formula & symmetry & case & method & result & experiment \\
\hline
WRhNi2 & I4/mmm & - & PBEsol & average DOS within approximately ±0.2 eV of the Fermi level 0.705 states/eV per atom; Fermi velocity averaged over the Fermi surface 3.266 10⁵ m/s; VRH shear modulus G 117.7 GPa; Young's modulus E in the Hill approximation 310.5 GPa; c11 403.5 GPa; c12 257.1 GPa & - \\
La2YScO6 & No. 14 & +1.6% biaxial strain in the (001) plane & PBEsol & strain-induced change in total energy 5.827 meV atom⁻¹; mean in-plane normal stress in the tension-positive convention 4.265 GPa & - \\
CsRbCu2F6 & No. 97 & at 4 GPa & MS-B86bl & cell volume per atom 15.2 Å³ per atom & - \\
CeCo2Al3 & No. 191 & - & PBEsol & lowest zone-center optical phonon frequency (negative if imaginary) 99.83 cm^-1 & - \\
Na2ZnSiS4 & Pc & - & HSE06 & calculated minimum direct band gap 4.552 eV & - \\
Sc4Po3Te & No. 221 & - & mBEEF & calculated bandgap energy 0.00 eV & - \\
Au2CuSb & No. 123 & - & PET-MAD-S 1.6 (machine-learned potential) & cell volume per atom 18.3 Å³ per atom & - \\
LaPdCuCd & No. 160 & on the lattice of LaPdCuZn & PBEsol & average DOS within approximately ±0.2 eV of the Fermi level 0.566 states/eV per atom; Fermi velocity averaged over the Fermi surface 5.102 10⁵ m/s & - \\
NiSiS & No. 29 & on the lattice of PtSiS & HSE06 & calculated bandgap energy 0.69 eV & - \\
Hf4AuGeC2 & P-6m2 & +3% biaxial strain in the (0001) plane & r2SCAN & average DOS within approximately ±0.2 eV of the Fermi level 0.441 states/eV per atom; strain-induced change in total energy 26.76 meV atom⁻¹; mean in-plane normal stress in the tension-positive convention 8.283 GPa & - \\
Sr2CuFeO3Se & No. 129 & - & r2SCAN & formation enthalpy -2.07 eV atom⁻¹ & - \\
V2Rh2GaAl & No. 187 & - & r2SCAN & cell volume per atom 13.6 Å³ per atom & - \\
Y3NbO7 & No. 63 & - & HSE06 & calculated bandgap energy 4.36 eV & - \\
Ta2O5 & No. 12 & at 3 GPa & PET-OMAD-S (machine-learned potential) & cell volume per atom 13.2 Å³ per atom & Ta2O5 (Pmmm) at ambient pressure: volume 12.73 Å³/atom (diffraction) \\
CoNi3Au2Sn8 & No. 6 & - & r2SCAN+rVV10 & average DOS within approximately ±0.4 eV of the Fermi level 0.352 states/eV per atom & - \\
Ca2SnSiP4 & I-4 & - & PBEsol & formation enthalpy -0.58 eV atom⁻¹ & - \\